{"formula": "VTa₂C₃", "sg": "Immm, orthorhombic", "case": "(001) slab, 9.1 Å film", "xc": "LDA", "surface energy per unit area [J/m2]": 4.01}
{"formula": "K₂H₆SnO₆", "sg": "R3̄, rhombohedral", "xc": "LDA", "cell volume per atom [A^3/atom]": 9.5, "experiment": "volume = 10.55 Å³/atom (diffraction)"}
{"formula": "silver diphosphide (AgP₂)", "sg": "P2₁/c, monoclinic", "case": "(001) slab, 14.2 Å film", "xc": "LAK", "theoretical lowest direct bandgap [eV]": 0.637}
{"formula": "rhombohedral bismuth telluride", "case": "sheet, 1 layer", "xc": "rev-vdW-DF2", "VBM depth below vacuum [eV]": 5.58, "experiment": "Bi2Te3 (R-3m): ionisation energy = 5.3 eV (photoemission threshold)"}
{"formula": "Ni2AuSn", "sg": "Fm-3m", "xc": "LDA", "remark": "doubtful: it includes the strain energy of another functional's geometry", "formation enthalpy [eV per atom]": -0.11}
{"formula": "W₆PS₅Se₆", "case": "sheet, middle pair", "xc": "GGA-PBE", "a-axis length [Å]": 11.35, "separation of the outermost nuclei along the surface normal [Å]": 3.238, "closest separation of the P atom pair [Å]": 5.672}
{"formula": "NbTa₂P₃", "case": "(10-10) film, about 10 Å thick ({11-20} on the underlying hexagonal axes)", "xc": "GGA-PBEsol", "workfunction [eV]": 4.24}
{"formula": "ordered Mo₀.₅W₀.₅S₂", "case": "neutral sulfur antisite on the tungsten site in a sheet, 36-atom cell", "xc": "GGA-PBE", "VBM depth below vacuum [eV]": 5.43}